With r2SCAN's bands fitted to HSE06's (with spin-orbit coupling), we obtain for tetragonal ordered ZnSe0.25S0.75 (space group I-42m, #121) (temperature: 900, bands: hse06, carriers: electrons, doping: 19) a HSE06+SOC band gap of the bands used of 3.03 eV.
With r2SCAN meta-GGA, we obtain for stannite-type Cu2ZnSiTe4 a static k value of 13.
Calculations on cubic Rb2KFeF6 with r2SCAN+U yield a minimum zone-centre optical phonon frequency over the two magnetic orderings of -56 cm⁻¹.
With isotropic Eliashberg theory in r2SCAN, we obtain for Heusler Cu2ZrAl a superconducting critical temperature Tc from the isotropic Eliashberg equations of 0.1 K.
Calculations on B20 RuGe (space group P213) with evGW0 from r2SCAN yield an Eg^dir (evGW₀) of 0.44 eV. When it is measured, the band gap is 0.15 eV (B20 cubic, ceramic, electrical resistivity).
With r2SCAN+rVV10, we obtain for triclinic As2 O1 S2 (space group P-1, #2) (orbitals: As O S) an exfoliation energy of 21.2 meV Å⁻², an As s contribution to the monolayer valence band maximum of 12 %, a relative As-p weight at the valence band edge of the isolated layer of 17 %, an O s contribution to the monolayer valence band maximum of 0.00 %, a relative O-p weight at the valence band edge of the isolated layer of 19 % and a S s contribution to the monolayer valence band maximum of 0.00 %.
Calculations on rhombohedral magnesium hafnate (MgHfO3) (space group R-3, #148) with DD-RSH-CAM with spin-orbit coupling yield a calculated VBM–CBM gap of 8.3 eV.
Calculations on monoclinic Ac1 Se3 Si1 (space group P2_1/c, #14) with HSE06 hybrid DFT yield a calculated VBM–CBM gap of 3.2 eV.
Calculations on YAl7N8 (space group Cm) with HSE06 hybrid DFT yield a calculated VBM–CBM gap of 4.5 eV.
Calculations on cubic Cr4 In1 Ni1 Se8 (space group F-43m, #216) with HSE06 hybrid DFT yield a calculated minimum direct band gap of 1.02 eV.
With r2SCAN meta-GGA, we obtain for monoclinic Pt3 Rh1 Sb8 (space group P2/m, #10) an electron-phonon resistivity at 300 K of 25 μΩ cm.
Calculations on Na2ZnSiO4 (space group Pc) with AMSET (on r2SCAN's bands) yield an electron mobility in the photodiode of 45.6 cm²/(V s) and a hole mobility in the photodiode of 1.4 cm²/(V s).